According to GGA-PBEsol, PbCsBrCl2 perovskite [No. 123] (remark: without LO-TO splitting) has a highest phonon wavenumber at q = 0 (without LO–TO splitting) of 136 cm-1.
At the optB88-vdW level, Al8NiTiPt2Co4 [No. 44] (biaxially strained by +3% in the (001) plane) shows a D(E) averaged from about 0.4 eV below to about 0.4 eV above E_F of 0.550 states/eV per atom.
According to PBE0+D3(BJ), ordered Mg0.25Zn0.75O [No. 115] (+4.5% axial strain along [110] at fixed cross-section) has a calculated smallest direct gap of 3.481 eV. In the lab, Mg0.25Zn0.75O (alloy, P63mc) shows a band gap of 3.83 eV (film, optical absorption).
At the GGA-PBE level, ordered In0.5Ga0.25Al0.25Sb [No. 156] shows an E_form of -0.11 eV/atom.
According to PBE+D3(BJ), YCl [R-3m] (on the lattice of ScCl) has a calculated band-gap energy of 0.00 eV.
According to PET-OMAD-S (machine-learned potential), Cd5MgS3Se3 [No. 156] has a volume of 26.1 A^3/atom.
According to GGA-PBEsol, Au3Cl2Br [No. 71] (remark: doubtful: it includes the strain energy of another functional's geometry) has an E_form of 0.19 eV/atom.
According to GGA-PBE, CaMgPt6O8 [Pm-3] (+1% biaxial strain in the (110) plane) has a mass density of 11.41 g/cm3, an average distance from each atom to its closest neighbor of 2.108 angstrom, a smallest first-neighbour distance of calcium of 2.571 angstrom, a maximum first-shell Ca–neighbour separation r_max of 2.712 angstrom and an ε_zz (z normal to the (110) plane) of -1.388 %.
At the RPBE level, TaNbCN [P3m1] shows a D(E) averaged from about 0.2 eV below to about 0.2 eV above E_F of 0.516 states/eV per atom and a ⟨v_F⟩ of 3.760 10⁵ m/s.
At the GGA-PBE level, Ni2CaSe4 [No. 227] (in the unit cell of CaMn2Se4) shows a net magnetic moment μ of 0.27 μ_B/atom.
At the r²SCAN level, ScCs3Cl6 [No. 225] shows a mass density of 2.917 g/cm3, an average distance from each atom to its closest neighbor of 2.876 angstrom, a unit-cell parameter a of 11.43 angstrom and an average first-shell bond length around the Cs site of 3.893 angstrom. In experiments on it, a = 11.127 Å (293 K, diffraction).
According to SevenNet-l3i5 (machine-learned potential), AlCo [No. 198] has a volume of 12.3 A^3/atom.
At the revTPSS level, Ti2PbBaO6 [No. 107] shows an E_form of -2.76 eV/atom.
At the revPBE level, nisbite (NiSb2) shows a D(E) averaged from about 0.2 eV below to about 0.2 eV above E_F of 0.409 states/eV per atom.
At the GGA-PBE level, VTaAl2O8 [No. 8] (remark: doubtful) shows an effective mass of electrons of 3.31 m_e.
According to GGA-PBEsol, ZnS [No. 216] (in the unit cell of ZnSe) has a calculated smallest direct gap of 1.453 eV. As measured, unstrained ZnS (zincblende, F-43m) has a band gap of 3.7 eV (300 K).